Simulation summary

r²SCAN run on Co2In2SnSb in R3m finished: density of states within about 0.2 eV of the Fermi level = 0.677 states/eV per atom, shear modulus (Hill average) = 39.12 GPa, Young's modulus (Hill average) = 103.8 GPa, elastic constant C11 = 145.6 GPa, elastic constant C12 = 78.11 GPa, elastic constant C13 = 76.80 GPa
SevenNet-l3i5 (machine-learned potential) run on Co2NbGe2 in #127 finished: volume = 13.3 Å³/atom
SCAN+rVV10 run on Ca2CrP3 in P-1, -3% biaxial strain in the (001) plane, other dimensions held finished: theoretical band gap = 0.00 eV
PBEsol+D3(BJ) run on C10F8 in P21/c finished: volume = 11.2 Å³/atom; vs observed: volume 11.76 Å³/atom (100 K, diffraction)
SOGGA run on Ti6ZnGa in #200, biaxially strained by +4.5% in the (001) plane finished: density of states within about 0.2 eV of the Fermi level = 1.043 states/eV per atom, energy relative to the unstrained cell = 47.11 meV/atom, mean in-plane stress, positive in tension = 10.36 GPa
rev-vdW-DF2 run on FeSCl7 in #1 (remark: doubtful) finished: mean electron effective mass = 4.02 m_e
B3PW91 run on CdSnP2 chalcopyrite, biaxially strained by -2% in the (100) plane finished: theoretical band gap = 1.52 eV; vs observed: unstrained CdSnP2 (chalcopyrite, I-42d): band gap 1.17 eV
GGA-PBEsol run on YCu2As2 in P-3m1 finished: density of states within about 0.2 eV of the Fermi level = 0.433 states/eV per atom
HISS run on SrMnO3 in R-3c (remark: not the ground state; doubtful) finished: volume = 10.7 Å³/atom; vs observed: SrMnO3 (P63/mmc): volume 11.64 Å³/atom (diffraction)
r²SCAN run on Y2AsSb in #164 finished: volume = 27.7 Å³/atom
GGA-PBEsol run on Ce2PdPt5Al4 in #65 finished: net magnetic moment = 0.11 μB/atom
GGA-PBEsol run on Co2NiRuAl4 in #25 finished: volume = 11.9 Å³/atom
SG4 run on LaZrN2 in R-3m, +2.25% biaxial strain in the (0001) plane finished: density of states within about 0.2 eV of the Fermi level = 0.262 states/eV per atom, mean Fermi velocity = 7.539 10⁵ m/s, energy relative to the unstrained cell = 13.53 meV/atom, mean in-plane stress, positive in tension = 6.797 GPa
PET-OMat-S (machine-learned potential) run on HfRhNiZn in #119 finished: volume = 14.7 Å³/atom
r2SCAN+rVV10 run on Ti2CoPd2Si4 in #164, at the lattice parameters of Ti2CoNi2Si4 finished: density of states within about 0.2 eV of the Fermi level = 0.533 states/eV per atom
HSE run on SrAu2 in #191 finished: density of states within about 0.2 eV of the Fermi level = 0.272 states/eV per atom, mean Fermi velocity = 9.419 10⁵ m/s